DFT-PBEsol run on PtSeTe(11-20) surface (No. 156), thickness t = 9.8 Å finished: work function = 4.76 eV
DFT-PBEsol run on TiHf2NbC4(010) surface (No. 12), thickness t = 6.4 Å finished: work function = 3.51 eV
rSCAN run on alpha-Ga(001) surface, thickness t = 11.6 Å finished: work function = 4.27 eV; vs experiment: Ga (A11, Cmce): work function = 4.16 eV (photoelectric)
rev-vdW-DF2 run on ordered Mo0.5W0.5N(11-20) surface (No. 187), thickness t = 8.5 Å finished: work function = 4.69 eV
optB86b-vdW run on CoNiSi2(001) surface (No. 4), thickness t = 4.5 Å finished: work function = 4.90 eV
HSEsol run on Li2MgPb (P63/mmc), (0001) surface, 13.0 Å film (remark: doubtful: the k-mesh, or the interpolation on it, may be too coarse) finished: work function = 3.07 eV
DFT-r2SCAN run on MoFe2B4(001) surface (No. 71), thickness t = 6.2 Å (remark: doubtful) finished: work function = 4.30 eV
DFT-PBE run on LiFeAs, (100) film, about 8 Å thick, with Cd for the outermost Li finished: work function = 4.36 eV
DFT-PBE run on moncheite (PtTe2), (11-20) face, thickness t = 6.1 Å finished: work function = 5.04 eV; vs experiment: PtTe2 (1T, P-3m1): work function = 4.65 eV (single crystal, (001) face, ultraviolet photoelectron spectroscopy)
DFT-PBE run on Te-I(0001) surface, thickness t = 8.0 Å finished: work function = 4.56 eV; vs experiment: Te (P3121): work function = 4.72 eV
DFT-PBE run on bcc K(111) surface, thickness t = 21.4 Å finished: work function = 2.20 eV; vs experiment: K (Im-3m): work function = 2.3 eV
DFT-PBE run on AuCuSn2(010) surface (No. 44), thickness t = 5.2 Å finished: work function = 4.42 eV
PBE+D3(BJ) run on ordered Ta0.5Nb0.5S2 (No. 8), 2D sheet, 1-layer-thick film finished: work function = 5.97 eV
DFT-PBE run on PdNi(11-20) surface (No. 187), thickness t = 5.4 Å finished: work function = 4.70 eV
DFT-PBE run on bcc Nb(110) surface, thickness t = 4.7 Å finished: work function = 4.42 eV; vs experiment: work function = 4.63 eV ((110) face)
DFT-r2SCAN run on Ta2TiC3 (Immm), (001) surface, 18.7 Å film finished: work function = 4.00 eV
PBE+D3(BJ) run on InSbTe3, Pb-on-Sb substitution in a sheet, doped with 25% lead (remark: doubtful) finished: work function = 4.96 eV
DFT-PBE run on bcc Mo(111) surface, thickness t = 12.8 Å finished: work function = 3.98 eV; vs experiment: work function = 4.3 eV (single crystal, (111) face, thermionic emission)
DFT-PBEsol run on NbPt2(010) surface (No. 71), thickness t = 4.0 Å finished: work function = 5.44 eV
PBE+D3 run on rock-salt ZnO(110) surface, thickness t = 10.7 Å finished: work function = 5.17 eV; vs experiment: ZnO (wurtzite, P63mc): work function = 4.5 eV (nominal, varies with doping and surface)
DFT-PBEsol run on YNi2B2C (I4/mmm), (100) surface, 7.0 Å film finished: work function = 4.18 eV
DFT-PBE run on MnP-type PdSi(010) surface, thickness t = 8.7 Å finished: work function = 4.67 eV
DFT-PBEsol run on NiSi2(111) surface (No. 225), thickness t = 6.2 Å finished: work function = 4.54 eV; vs experiment: NiSi2 (Fm-3m): work function = 5.03 eV
revPBE+D3(BJ) run on GaSe(10-10) surface (No. 194), thickness t = 13.0 Å finished: work function = 4.72 eV; vs experiment: GaSe (P-6m2): work function = 5.2 eV (ultraviolet photoemission in ultrahigh vacuum)